Computed values

Ag2MnPbTe4 (I-42m)
functional: r2SCAN
density of states within about 0.2 eV of the Fermi level: 0.411 states/eV per atom
spin polarisation near the Fermi level: 17.71 %
largest spin moment on one atom: 4.317 μB

WV3N4 (P3m1)
functional: AM05
density of states within about 0.2 eV of the Fermi level: 0.609 states/eV per atom

TiZnGa2 (P4/mmm)
functional: AM05
volume: 14.6 Å³/atom

TiAuZnSi (Pmmm)
functional: r²SCAN+SOC
energy of formation: -0.36 eV/atom

Co3CuAl2 (P4mm)
functional: r2SCAN
density of states within about 0.2 eV of the Fermi level: 0.679 states/eV per atom
spin polarisation near the Fermi level: -46.09 %
largest spin moment on one atom: 1.732 μB

Nb5Ti (C2/m)
functional: r2SCAN
volume: 17.9 Å³/atom

ZnTaN2 (P4/mmm)
functional: PBEsol
lowest optical phonon at the zone centre (negative if imaginary): 107.3 cm⁻¹

CsCaP (P4/nmm)
functional: PBEsol
elastic Debye temperature: 199.4 K

Rb2LiIrBr6 (P-3m1), (11-20) in-plane biaxial strain of -1.2%
functional: r2SCAN
static permittivity: 7.5

RbY2InS4 (P-6m2)
functional: BEEF-vdW
hole mass (harmonic mean over directions): 1.050 m_e
shear modulus (Hill average): 23.78 GPa
Young's modulus (Hill average): 59.95 GPa
elastic constant C11: 78.62 GPa
elastic constant C12: 25.48 GPa

CuBiO4 (I-4)
functional: HSE06
theoretical smallest direct gap: 1.976 eV

RbK3I4Br2Cl2 (P1)
functional: PBEsol
mean electronic relative permittivity: 3.509
long-wavelength refractive index (mean over directions): 1.873

SrZnO2 (R-3m), +2% biaxial strain in the (10-10) plane
functional: HSE06
theoretical smallest direct gap: 4.362 eV
measured: SrZnO2 (Pnma): band gap 3.95 eV (nanostructure, optical absorption edge)

Hg4STe3 (R3m)
functional: PET-OMat-S (machine-learned potential)
elastic constant C44: 12.36 GPa
Poisson's ratio (Hill average): 0.330
longitudinal speed of sound in a polycrystal: 2.695 km/s
transverse speed of sound in a polycrystal: 1.357 km/s
elastic Debye temperature: 139.3 K

Rb2VF4 (I4/mmm), (001) in-plane biaxial strain of +0.5%
functional: LDA
largest spin moment on one atom: 2.586 μB

MgY3N (Pm-3m)
functional: PBEsol
density of states within about 0.2 eV of the Fermi level: 1.068 states/eV per atom
shear modulus (Hill average): 50.87 GPa
Young's modulus (Hill average): 125.1 GPa
elastic constant C11: 137.4 GPa
elastic constant C12: 47.12 GPa
elastic constant C44: 55.12 GPa

HfZrTiS6 (Cm)
functional: MACE-MPA-0+D3(BJ) (machine-learned potential)
volume: 21.0 Å³/atom

C40 TaSi2 (P6422)
functional: optB88-vdW
volume: 14.9 Å³/atom
measured: volume 14.47 Å³/atom (diffraction)

tetragonal GeO2, +1% uniaxial deformation along [110]
functional: r2SCAN
volume: 9.4 Å³/atom
measured: unstrained GeO2 (P42/mnm): volume 9.26 Å³/atom (diffraction)

BaBeSiO4 (Cm)
functional: PBEsol
volume: 13.6 Å³/atom

MgGa2GeN4 (I-4)
functional: DD-r²SCANH
theoretical smallest direct gap: 3.727 eV

TiPd3 (I4/mmm)
functional: r2SCAN
density: 10.27 g/cm³
mean distance to the nearest neighbour: 2.757 Å
lattice constant a: 3.906 Å
lattice constant c: 7.783 Å
mean distance from the Ti site to its 12 nearest neighbours: 2.758 Å

In3Ga2Al2P7 (I-4m2)
functional: PBEsol
bulk modulus: 77 GPa

Na6In2As3P (Cm)
functional: DSH
theoretical band gap: 1.42 eV